{"formula": "PtNi", "sg": "R3̄m, #166", "case": "+1% biaxial strain in the (11-20) plane, other dimensions held", "experiment": "unstrained Ni0.5Pt0.5 (alloy, Fm-3m): saturation moment per atom = 0.22 μB (average moment per atom)", "xc": "DFT (PBEsol)", "magnetization M [μB per atom]": 0.49}
{"formula": "CuBS2", "sg": "I-42d", "xc": "hybrid DFT (HSE06)", "V/N [Å³ per atom]": 14.1}
{"formula": "MgCdZn₂S₄", "sg": "R3m, #160", "case": "-3.6% uniaxial strain along [11-20]", "xc": "DFT-LDA", "calculated direct band gap [eV]": 1.631}
{"formula": "MnFe", "sg": "Cmmm, #65", "xc": "vdW-DF2", "remark": "doubtful", "magnetization M [μB per atom]": 0.12}
{"formula": "CdMnTe2", "sg": "Pmm2", "case": "on the lattice of CdZnTe2", "xc": "DFT (r2SCAN)", "remark": "without LO-TO splitting", "highest phonon wavenumber at q = 0 (without LO–TO splitting) [cm-1]": 212}
{"formula": "HfTa₃CN₃", "sg": "Amm2, #38", "xc": "SevenNet-l3i5 (machine-learned potential)", "compression modulus [GPa]": 315}
{"formula": "Pb₃MgSe₂Te₂", "sg": "R3m, #160", "case": "-1% biaxial strain in the (10-10) plane", "xc": "DFT (r2SCAN)", "strain perpendicular to the (101̄0) plane [%]": 0.940}
{"formula": "MoNiGa", "sg": "I4mm, #107", "xc": "DFT (PBEsol)", "electronic density of states near the Fermi level (within about 0.2 eV) [states/eV per atom]": 0.671, "average Fermi velocity [10⁵ m/s]": 3.684, "G_Hill [GPa]": 76.21, "polycrystalline Young's modulus (Hill) [GPa]": 203.9, "elastic constant C11 [GPa]": 301.6, "elastic constant C12 [GPa]": 153.2}
{"formula": "V₂MoSi", "sg": "Ama2, #40", "xc": "hybrid DFT (HSE06)", "heat of formation [eV per atom]": -0.57}
{"formula": "Lu₃BiO₃", "sg": "C2/m, #12", "xc": "MACE-MPA-0 (machine-learned potential)", "remark": "doubtful: it relaxed to a cell whose proportions differ from the given one's by over 8%", "heat of formation [eV per atom]": -2.92}
{"formula": "Ca2ScSe3", "sg": "Immm", "xc": "DFT (r2SCAN)", "heat of formation [eV per atom]": -2.10}
{"formula": "YHfNbO₆", "sg": "P3̄1c, #163", "xc": "hybrid DFT (HSE06)", "calculated direct band gap [eV]": 5.250}
{"formula": "TaPd₅", "sg": "Cmmm, #65", "case": "+2.4% biaxial strain in the (010) plane", "xc": "DFT (r2SCAN)", "a-axis lattice constant [angstrom]": 4.047, "b-axis length [angstrom]": 11.29, "c-axis length [angstrom]": 4.057, "calculated density [g/cm3]": 12.77, "average nearest-neighbor distance ⟨d_NN⟩ [angstrom]": 2.718, "distance from tantalum to the closest atom in its first coordination shell [angstrom]": 2.707}
{"formula": "Zr₂SSeTe₂", "sg": "P3m1, #156", "case": "at 1.5 GPa", "xc": "HSE06+D3(BJ)", "lowest optical phonon frequency at Γ (imaginary shown as negative) [cm-1]": 37.96}
{"formula": "CdNi2Si2", "sg": "I4/mmm", "xc": "DFT-LDA", "electronic density of states near the Fermi level (within about 0.2 eV) [states/eV per atom]": 0.465}
{"formula": "Au₂HgCl₂Br₂", "sg": "C2, #5", "xc": "MVS", "average electron effective mass [m_0]": 0.44}
{"formula": "PoAlGaS₄", "sg": "I4̄, #82", "xc": "DFT (r2SCAN)", "orientationally averaged effective hole mass (harmonic average) [m_0]": 0.963, "highest Gamma-point phonon wavenumber of the calculated cell [cm-1]": 474.6, "mixing enthalpy with respect to I4/m PoAl₂S₄ and I4/m PoGa₂S₄ [meV atom⁻¹]": 2.083}
{"formula": "Nb₂WTiSi₄", "sg": "Pmm2, #25", "xc": "DFT (PBEsol)", "heat of formation [eV per atom]": -0.38}
{"formula": "Al₂AsSb", "sg": "P4̄m2, #115", "case": "+1.2% biaxial strain in the (001) plane", "xc": "r2SCANh", "calculated bandgap [eV]": 1.50}
{"formula": "SrAl2As2", "sg": "P63/mmc", "xc": "DFT-LDA", "remark": "doubtful: the gap is so narrow that the bands may be crossed or inverted", "calculated direct band gap [eV]": 0.541}
{"formula": "hexagonal MnCoGe", "sg": "P63/mmc", "case": "+2.4% biaxial strain in the (10-10) plane", "xc": "DFT (PBEsol)", "remark": "without LO-TO splitting", "highest phonon wavenumber at q = 0 (without LO–TO splitting) [cm-1]": 299}
{"formula": "In₂Ga₂AlAs₅", "sg": "R3m, #160", "xc": "r2SCAN+SOC", "remark": "doubtful: the gap is so narrow that the bands may be inverted", "average electron effective mass [m_0]": 0.04}
{"formula": "CaNiRuGe2", "sg": "I-4m2", "xc": "DFT (PBEsol)", "V/N [Å³ per atom]": 16.8}
{"formula": "Lu₃GaC₂F₄", "sg": "Cm, #8", "xc": "DFT (r2SCAN)", "average electron effective mass [m_0]": 1.02}
{"formula": "Cs2PbBr2ClI", "sg": "I4mm", "xc": "PET-OMAD-S (machine-learned potential)", "remark": "doubtful: the cell and its end members may not have kept one structure", "mixing enthalpy with respect to I4mm Cs₂PbBr₃I and I4mm Cs₂PbCl₃I [meV atom⁻¹]": 11.59}
{"formula": "LiYAuAl", "sg": "F4̄3m, #216", "xc": "WC", "remark": "doubtful: the gap is so narrow that the bands may be inverted", "orientationally averaged effective hole mass (harmonic average) [m_0]": 0.338}
{"formula": "CaCoAlSi2", "sg": "I-4m2", "xc": "DFT (r2SCAN)", "remark": "without LO-TO splitting", "highest phonon wavenumber at q = 0 (without LO–TO splitting) [cm-1]": 440}
{"formula": "BeMgSi₂P₄", "sg": "I4̄, #82", "xc": "DFT (PBEsol)", "V/N [Å³ per atom]": 18.6}
{"formula": "cubic CaGeO3 perovskite", "sg": "Pm-3m", "experiment": "CaGeO3 (Pnma): volume = 10.32 Å³/atom (diffraction)", "xc": "DFT-LDA", "V/N [Å³ per atom]": 10.1}
{"formula": "Mn4Ni4BiSb3", "sg": "P-43m", "xc": "hybrid DFT (HSE06)", "calculated bandgap [eV]": 0.00}
{"formula": "Ti₄Si₃Ge", "sg": "Cmmm, #65", "xc": "vdW-DF3-opt1", "electronic density of states near the Fermi level (within about 0.2 eV) [states/eV per atom]": 0.571}
{"formula": "HgCd₄Se₂Te₃", "sg": "R3m, #160", "xc": "SevenNet-0 (machine-learned potential)", "V/N [Å³ per atom]": 33.9}